First-principles data

Zn2SnSiO6 (space group R3) by mBJ => calculated E_g 4.2 eV
TlI (space group Cmcm), sheet, 4 layers by HSE06@PBE => calculated E_g 2.6 eV [observed: bulk TlI (Cmcm): band gap = 2.87 eV (single crystal, 2 K, polarised reflectance)]
Al3N2As, (100) surface slab, about 10 Å thick (on the ordered crystal's own axes), with Sb for the outermost As by HSEsol => calculated E_g 2.0 eV
CuPt-ordered Ga2PAs (space group R3m), (11-20) surface, 6.0 Å film by GGA-PBE => calculated E_g 0.4 eV [observed: bulk Ga2PAs (alloy, F-43m): band gap = 2.0 eV (300 K)]